First-principles data

r²SCAN gives Sr2AlO4 in I4/mmm an average volume per atom of 12.9 Å^3/atom.
r²SCAN+U predicts that ScInCrF6 in C2 has an average volume per atom of 17.7 Å^3/atom.
r²SCAN gives Nd2Sn2O7 in Fd-3m an average volume per atom of 13.6 Å^3/atom.
r²SCAN predicts that NaTbO2 in I41/amd has an average volume per atom of 13.8 Å^3/atom.
r²SCAN gives Zn4BeS5 in I-4m2 an average volume per atom of 18.5 Å^3/atom.
r²SCAN+U predicts that Ni(BF4)F in C2/c has an average volume per atom of 11.6 Å^3/atom.
r²SCAN+rVV10 gives Zn(AsF6)2 in P-1 an average volume per atom of 11.7 Å^3/atom.
Experiment gives La5Ge2C2 (Pbam) a volume of 27.27 Å³/atom (diffraction). r²SCAN predicts that La5Ge2C2 in Pbam has an average volume per atom of 25.7 Å^3/atom.
r²SCAN+rVV10 predicts that ThGeTe in I4/mmm has an average volume per atom of 27.1 Å^3/atom.
As measured, Na2Te (Fm-3m) has a volume of 32.60 Å³/atom (diffraction). r²SCAN+rVV10 predicts that Na2Te in Fm-3m has an average volume per atom of 31.6 Å^3/atom.
r²SCAN predicts that Ba4AlSbO8 in Cmmm has an average volume per atom of 15.3 Å^3/atom.
r²SCAN gives BaY2PtO5 in P4/mbm an average volume per atom of 14.0 Å^3/atom.
r²SCAN+rVV10 gives GaAlSe3 in Cc an average volume per atom of 24.6 Å^3/atom.
r²SCAN predicts that Li3IrH6 in Pnma has an average volume per atom of 8.5 Å^3/atom.
r²SCAN+rVV10 predicts that BaGa2Se4 in Cccm has an average volume per atom of 28.6 Å^3/atom.
r²SCAN+rVV10 predicts that stannite Ag2CdSnSe4 has an average volume per atom of 27.5 Å^3/atom.
r²SCAN+rVV10 predicts that K2BiInI6 in R3 has an average volume per atom of 45.6 Å^3/atom.
r²SCAN predicts that Y4N2Te2S in C2/m has an average volume per atom of 24.3 Å^3/atom.
r²SCAN+rVV10 gives Tm2MgSe4 in Fd-3m an average volume per atom of 26.8 Å^3/atom.
r²SCAN+U predicts that FePtSbO6 in P-31c has an average volume per atom of 11.0 Å^3/atom.
r²SCAN+rVV10 predicts that AgCdInSe3 in Cm has an average volume per atom of 27.9 Å^3/atom.
When FeNb3S6 (P6322) is measured, the volume is 17.53 Å³/atom (diffraction). r²SCAN predicts that FeNb3S6 in P6322 has an average volume per atom of 17.9 Å^3/atom.
Measurements on KNd2CuS4 (Cmcm) find a volume of 24.27 Å³/atom (diffraction). r²SCAN gives KNd2CuS4 in Cmcm an average volume per atom of 24.7 Å^3/atom.
In experiments on TeO2 (P41212), the volume is 14.66 Å³/atom (diffraction). r²SCAN+rVV10 predicts that TeO2 in P-1 has an average volume per atom of 15.1 Å^3/atom.